DFT (PBEsol) gives Rb3RhH6 (space group Fm-3m) (-2.4% uniaxial strain along [110]) (remark: without LO-TO splitting) a highest zone-center phonon of 1950 cm-1.
DFT (PBEsol) gives tetragonal ZnAl₂GeN₄ (space group I-42m) (remark: without LO-TO splitting) a highest zone-center phonon of 725 cm-1.
PET-OMat-S (machine-learned potential) predicts that tetragonal AgAuIn₂Se₄ (space group I-4) (remark: without LO-TO splitting) has a highest zone-center phonon of 190 cm-1.
SevenNet-0 (machine-learned potential) gives tetragonal ordered Zr₀.₅Hf₁.₅Ta (space group P4/mmm) (remark: without LO-TO splitting) a highest zone-center phonon of 101 cm-1.
DFT (PBEsol) gives tetragonal BaVNiAs₂ (space group I-4m2) (remark: without LO-TO splitting) a highest zone-center phonon of 320 cm-1.
r2SCAN meta-GGA gives hexagonal NaO (sodium peroxide) (space group P6₃/mmc) (remark: without LO-TO splitting) a highest zone-center phonon of 783 cm-1. As measured, NaO (P-62m) has a highest zone-centre phonon of 793 cm⁻¹ (powder, Raman spectroscopy).
r2SCAN meta-GGA predicts that Cu2CdGeSe3Te (space group Cm) (-0.5% uniaxial strain along [010]) (remark: without LO-TO splitting) has a highest zone-center phonon of 255 cm-1.
DFT (PBEsol) gives monoclinic FrInS₂ (space group C2/c) (remark: without LO-TO splitting) a highest zone-center phonon of 337 cm-1.